Calculated properties

With PBEsol, we obtain for a (100)-oriented surface of orthorhombic InGa$_{2}$PAs$_{2}$ in #44 (8.1 Å slab) an ionization energy of 5.1 eV.
With PBE, we obtain for a neutral selenium-site vacancy (6-fold site) in a sheet of Sc$_{2}$Se$_{2}$Te (35-atom host supercell) (remark: doubtful) an ionization energy of 5.3 eV.
With PBEsol, we obtain for a (001)-oriented surface of orthorhombic SrNiO$_{2}$ in #63 (7.4 Å slab) an ionization energy of 3.4 eV.
Experimentally, TiO2 (P42/mnm) has an ionisation energy of 8 eV ((110) face). With PBEsol, we obtain for the (101) surface of rutile TiO2 in P42/mnm (9.9 Å film) an ionization energy of 6.7 eV.